Computed values

We ran HSE06 on AlGeS (R-3m) and found that its computed band gap Eg is 0.97 eV.
We ran r²SCAN+rVV10 on AgLi2I3 (C2/m) and found that its computed band gap Eg is 2.98 eV.
When BeNaSb (P63/mmc) is calculated with HSE06, the computed band gap Eg is 1.49 eV.
We ran HSE06 on SmP3O9 (C2221) (remark: 4f levels left out) and found that its computed band gap Eg is 7.58 eV.
We ran r²SCAN on MnZrGe (P-62m) and found that its computed band gap Eg is 0.00 eV.
When CsMgScS3 (Cmcm) is calculated with HSE06, the computed band gap Eg is 3.30 eV.
When Ir2CaAs2 (P3221) is calculated with r²SCAN, the computed band gap Eg is 0.39 eV.
We ran HSE06 on TaCu3Po4 (P-43m) and found that its computed band gap Eg is 1.42 eV.
We ran r²SCAN+rVV10 on Bi3Co (P21/c) and found that its computed band gap Eg is 0.00 eV. In experiments on Bi3Co (Pnma), the band gap is 0 eV (a metal, no gap).
When V2HfMg2O6 (Pnma) is calculated with r²SCAN+U, the computed band gap Eg is 2.74 eV.
We ran HSE06+D3 on ZrCl2 (P63/mmc) and found that its computed band gap Eg is 1.32 eV.
When perovskite RhCaO3 is calculated with r²SCAN, the computed band gap Eg is 0.13 eV.
When Hf3Sn2B4 (P-6m2) is calculated with PBEsol, the computed band gap Eg is 0.00 eV.
When Sn5Ba6O16 (I4/mmm) is calculated with HSE06, the computed band gap Eg is 2.79 eV.
When V2Tm2O7 (P21) is calculated with r²SCAN+U (remark: 4f levels left out), the computed band gap Eg is 0.97 eV.
We ran HSE06 on La7O8Te2 (I4mm) and found that its computed band gap Eg is 0.00 eV.
We ran GW (G₀W₀@r²SCAN) on Er2SrTe4 (R-3m) (start: r²SCAN) (remark: 4f levels left out) and found that its computed band gap Eg is 2.15 eV.
When InBO3 (C2/c) is calculated with G0W0 with spin-orbit coupling, the computed band gap Eg is 5.13 eV. In experiments on InBO3 (calcite type, R-3c), the band gap is 5.3 eV (powder).
When Al2BiPbO5F (P4/m) is calculated with HSE06, the computed band gap Eg is 2.67 eV.
We ran GW (G₀W₀@r²SCAN) on Be7C2N2 (Fd-3m) and found that its computed band gap Eg is 2.78 eV.
We ran r²SCAN on Al3O3(PO4) (P21/c) and found that its computed band gap Eg is 5.43 eV.
We ran HSE06 on Pt2BaO4 (P-1) and found that its computed band gap Eg is 0.00 eV.
We ran HSE06 on K27NaLi4Si32 (R3) and found that its computed band gap Eg is 2.15 eV.
We ran r²SCAN+rVV10 on K2W6Se3S3 (P-3) and found that its computed band gap Eg is 0.09 eV.
We ran r²SCANh on Nb8AlB7O32 (I-42m) and found that its computed band gap Eg is 4.04 eV.
When SbSe2 (C2/m) is calculated with DD-r²SCANH with spin-orbit coupling, the computed band gap Eg is 1.12 eV.
We ran r²SCAN on V2Hf2O9 (Cmce) and found that its computed band gap Eg is 3.24 eV.
When BiLuS3 (P213) is calculated with r²SCAN+rVV10, the computed band gap Eg is 2.32 eV.
When Mo7Ba24PoO48 (P-1) is calculated with r²SCANh, the computed band gap Eg is 3.35 eV.
We ran HSE06 on V4FeMn15N20 (P4/m) and found that its computed band gap Eg is 0.00 eV.
We ran HSE06 on PbSr7O8 (Fm-3m) and found that its computed band gap Eg is 3.86 eV.
We ran r²SCAN on Ir4K12O17 (Pmm2) and found that its computed band gap Eg is 0.38 eV.